DFT results

hybrid DFT (HSE06) predicts that a (100) slab of Ni3Si (space group I4/mmm, no. 139) (3.5 Å thin film) (remark: doubtful: it includes the strain energy of another functional's geometry) has a surface energy σ of 2.02 J m⁻². DFT-PBEsol predicts that MgAl2SnO6 (space group R3, no. 146) has a mean atomic volume of 9.8 Å³/atom. hybrid DFT (HSE06) predicts that a (110) slab of TlCuHfS3 (space group Cmcm, no. 63) (10.6 Å thin film) has a surface energy σ of 0.47 J m⁻². DFT (r2SCAN) gives a neutral vanadium antisite on the titanium site (12-fold site) in TiVCSi (space group Pmm2, no. 25) (32 atoms/cell) a density of states within about 0.4 eV of the Fermi energy of 0.581 states/eV per atom. Experimentally, undoped LiBi4Nb3O14 (C2/c) has a band gap of 3.0 eV. DD-r²SCANH predicts that a neutral vacant bismuth site (VBi) (7-fold site) in LiBi4Nb3O14 (space group C2/c, no. 15) (44 atoms/cell) has a calculated maximum bandgap in the neighbourhood of the Fermi energy of 1.673 eV, a calculated electronic gap between occupied and empty levels of 1.673 eV, a cell spin magnetic moment of 1 Bohr magnetons and a highest spin magnetic moment among all atomic sites of 0.227 Bohr magnetons. DFT (r2SCAN) predicts that a (010) film of Ag5Sn (about 9 Å thick ({110} on the underlying cubic axes), with Au for the outermost Ag) has a calculated band gap Eg of 0.00 eV. MS-B86bl predicts that a (100) slab of CaBe2Ge2-type SrPd2Sb2 (11.6 Å thin film) (remark: doubtful: it includes the strain energy of another functional's geometry) has a surface energy σ of 0.69 J m⁻². DFT (r2SCAN) gives a neutral vacant manganese site (VMn) (next to 8 Al and 4 Mn) in ordered MnGa0.25Al0.75 (space group Pmmm, no. 47) (vs. pure elements, 32 atoms/cell) an energy of formation of 1.63 eV. GAM gives ordered Ba3Mo0.5W1.5O9 (space group R3, no. 146) (remark: doubtful: it includes the strain energy of another functional's geometry) a heat of formation of -2.25 eV per atom. rev-vdW-DF2 predicts that Pt5CdP (space group P4/mmm) has a density of states within about 0.4 eV of the Fermi energy of 0.448 states/eV per atom. MS0 predicts that scandium replacing tantalum (ScTa) (14-fold site) in Ta5Al3 (space group Fmmm, no. 69) (1 out of 20) has a density of states within about 0.4 eV of the Fermi energy of 0.517 states/eV per atom. DFT-PBEsol gives Ta8Sn (space group I4/mmm) a min. optical phonon freq. at Γ (imag. as negative) of 59.94 cm^-1. DFT (r2SCAN) predicts that a neutral vacant nickel site (VNi) in CoNi2AgAl4 (space group P4/mmm, no. 123) (32 atoms/cell) has a density of states within about 0.4 eV of the Fermi energy of 0.320 states/eV per atom, a spin polarization ratio near the Fermi energy of -10.40 %, a cell spin magnetic moment of 4.863 Bohr magnetons and a highest spin magnetic moment among all atomic sites of 1.150 Bohr magnetons. DFT (r2SCAN) predicts that chromium replacing vanadium (Cr_V) in B2 VRu (1 out of 16) (remark: doubtful: the cells may be in different spin or electronic states, so their differences needn't come from the stated change) has a density of states within about 0.4 eV of the Fermi energy of 0.963 states/eV per atom, a spin polarization ratio near the Fermi energy of 56.36 % and a cell spin magnetic moment of 14.4 Bohr magnetons. hybrid DFT (HSE06) predicts that a neutral germanium antisite on the nickel site (GeNi) (12-fold site) in Ni6Zn2Ge (space group P-62m, no. 189) (27 atoms/cell) has a density of states within about 0.4 eV of the Fermi energy of 0.433 states/eV per atom. r²SCAN+rVV10 gives MnIr2Al3 (space group P4/mmm, no. 123) a heat of formation of -0.78 eV per atom. DFT (LDA) gives a (001) slab of Fe (space group Fm-3m, no. 225) (3.4 Å thin film) (remark: doubtful) a highest spin magnetic moment among all atomic sites of 2.566 Bohr magnetons. As measured, GaS (3-layer polytype, R-3m) has a band gap of 2.55 eV (film, room-temperature photoluminescence). HSE06+D3(BJ) gives GaS (space group R-3m, no. 166) a calculated maximum bandgap in the neighbourhood of the Fermi energy of 2.447 eV and a calculated electronic gap between occupied and empty levels of 2.447 eV. DFT-PBEsol gives a slab model of the (001) surface of SrPd5Bi2 (about 12 Å thick, orientation given in the ordered crystal's axes, with antimony in place of the outermost bismuth) a vacuum work function of 4.68 eV. DFT (r2SCAN) predicts that a (110) slab of AgAsO3 (space group C2/m, no. 12) (16.3 Å thin film) has a calculated band gap Eg of 0.98 eV. DFT-PBEsol predicts that a (100) slab of SrMgTiPt2 (space group I-4m2, no. 119) (4.3 Å thin film) has a vacuum work function of 3.10 eV. DFT (r2SCAN) gives K3Na2I5 (space group Immm) a mean atomic volume of 40.3 Å³/atom. DFT (r2SCAN) predicts that aluminum replacing arsenic (AlAs) (site 2 of 2) in Ca8As5S (space group I-4, no. 82) (1 out of 10) (remark: doubtful: the cells may differ in a second way, such as a distortion that only some of them made, so their differences needn't come from the stated change) has an average bond length at the dopant site (8 nearest neighbors) of 3.079 angstrom. hybrid DFT (HSE06) predicts that a neutral Si vacancy in YbRh2Si2 (space group I4/mmm) (25-atom cell, from the pure elements) (remark: doubtful: it includes the strain energy of another functional's geometry) has an energy of formation of 3.52 eV. r²SCAN+D3(BJ) predicts that a (001) slab of Sr2Sn (space group Pnma, no. 62) (20.0 Å thin film) has a CBM depth below vacuum of 2.22 eV. DFT (r2SCAN) predicts that tantalum replacing niobium (TaNb) in TiNb2Mo3 (space group P4/mmm, no. 123) (1 out of 8) has a substitution energy E_sub of -0.10 eV. DFT (r2SCAN) predicts that the (001) surface of ScAgTe2 (space group P-421m) (9.1 Å film) has a surface energy σ of 0.31 J m⁻². In the lab, undoped GeBi4Te7 (layered, alternating Bi2Te3 quintuple and GeBi2Te4 septuple layers, PbBi4Te7 type, P-3m1) shows a band gap of 0.17 eV (single crystal, 23 K, ARPES). HISS predicts that Y substituting for Bi (site 2 of 2) in GeBi4Te7 (space group P-3m1) (1 in 16) has a calculated maximum bandgap in the neighbourhood of the Fermi energy of 1.252 eV and a calculated electronic gap between occupied and empty levels of 1.252 eV. DFT-PBEsol predicts that the (001) surface of Ru2CoAl2 (space group I4/mmm) (14.0 Å film) has a density of states within about 0.2 eV of the Fermi energy of 0.838 states/eV per atom, a spin polarization ratio near the Fermi energy of -27.95 % and a highest spin magnetic moment among all atomic sites of 1.898 Bohr magnetons. AM05 gives a neutral vacant strontium site (VSr) in SrCa2Au (space group P4/mmm, no. 123) (32 atoms/cell) a density of states within about 0.4 eV of the Fermi energy of 0.842 states/eV per atom. r²SCAN+D3(BJ) predicts that boron replacing selenium (BSe) in a sheet of ordered PdTeSe0.5S0.5 (1 out of 4) has a density of states within about 0.4 eV of the Fermi energy of 0.430 states/eV per atom. DFT (LDA) predicts that a sheet of In3Se4 (space group R-3m) (2 layers) (remark: doubtful) has a cleavage energy of 0.18 J m⁻².